Within LDA, PdIn (Pm-3m) is found to have a cell volume per atom of 16.8 Å^3/atom.
cubic NiO (-3% biaxial strain in the (110) plane) was studied in PBE, where its cell volume per atom equals 9.1 Å^3/atom. In experiments on unstrained NiO (Fm-3m), the volume is 9.11 Å³/atom (diffraction).
CsH2PO4 (P21) was studied in PBE+D3(BJ), where its cell volume per atom equals 15.0 Å^3/atom. In experiments on it, the volume is 14.64 Å³/atom (diffraction).
Within MACE-MPA-0+D3(BJ) (machine-learned potential), CdSb-type ZnSb (-2% uniaxial strain along [100]) is found to have a cell volume per atom of 24.1 Å^3/atom. Measurements on unstrained ZnSb (Pbca) find a volume of 24.41 Å³/atom (diffraction).
Within MACE-MPA-0 (machine-learned potential), Zr2FeBiTe2 (P-4m2) (+3% biaxial strain in the (001) plane) is found to have a cell volume per atom of 23.7 Å^3/atom.
Within PBE, Nb4V2Ge5 (Ibam) is found to have a cell volume per atom of 15.9 Å^3/atom.
Within Tersoff (force field), alpha-quartz SiO2 is found to have a cell volume per atom of 13.7 Å^3/atom. As measured, it has a volume of 12.54 Å³/atom (diffraction).
cubic SrTiO3 (Pm-3m) (+2% biaxial strain in the (001) plane) was studied in PET-OMAD-S (machine-learned potential), where its cell volume per atom equals 12.1 Å^3/atom. Measurements on unstrained SrTiO3 (Pm-3m) find a volume of 11.85 Å³/atom (diffraction).
Within AM05, rock-salt BaO is found to have a cell volume per atom of 21.2 Å^3/atom.
BaSrZrSnO6 (F-43m) was studied in rigid-ion Morse (force field), where its cell volume per atom equals 14.2 Å^3/atom.
Within PBE, TiSnSi2O8 (Pmmm) is found to have a cell volume per atom of 9.9 Å^3/atom.
CuRhO2 (R-3m) (at 6 GPa) was studied in SevenNet-0 (machine-learned potential) (remark: doubtful: it relaxed to a cell whose proportions differ from the given one's by over 8%), where its cell volume per atom equals 11.3 Å^3/atom. Experiment gives CuRhO2 (R-3m) at ambient pressure a volume of 11.71 Å³/atom (diffraction).
Fe4N (Pm-3m) (no spin) was studied in PW91, where its cell volume per atom equals 9.8 Å^3/atom. Experiment gives Fe4N (P-43m) a volume of 10.89 Å³/atom (diffraction).
InGaPSb (R3m) was studied in r2SCAN, where its cell volume per atom equals 27.2 Å^3/atom.
Within CHGNet 0.3.0 (machine-learned potential), TiNBr (Cmmm) (at 6 GPa) (remark: doubtful: it relaxed to a cell whose proportions differ from the given one's by over 8%) is found to have a cell volume per atom of 16.4 Å^3/atom. In experiments on TiNBr (Pmmn) at ambient pressure, the volume is 18.26 Å³/atom (diffraction).
La2ScLuO6 (Pm) (+0.5% uniaxial strain along [001]) was studied in PBE, where its cell volume per atom equals 14.8 Å^3/atom.
Within PBEsol, NbW3Si8 (Cmmm) (+1% uniaxial strain along [010]) is found to have a cell volume per atom of 13.7 Å^3/atom.
MnFePt6 (P4/mmm) (+1% biaxial strain in the (001) plane) was studied in PBE, where its cell volume per atom equals 15.2 Å^3/atom.
HfZrSi4 (F222) was studied in PET-OMAD-S (machine-learned potential), where its cell volume per atom equals 16.0 Å^3/atom.
Within PBEsol, Ta2GaAl (Pmmm) (-1.5% biaxial strain in the (001) plane) is found to have a cell volume per atom of 15.9 Å^3/atom.
Within SCAN, SiGeO4 (Cmmm) is found to have a cell volume per atom of 8.5 Å^3/atom.
Ba2TiSnO6 (Pmm2) was studied in CHGNet 0.3.0+D3(BJ) (machine-learned potential), where its cell volume per atom equals 13.8 Å^3/atom.
Within PET-MAD-S 1.6 (machine-learned potential), Si7C (P-43m) is found to have a cell volume per atom of 17.2 Å^3/atom.
Sr2HfPbO6 (P4/m) was studied in SevenNet-l3i5 (machine-learned potential), where its cell volume per atom equals 14.6 Å^3/atom.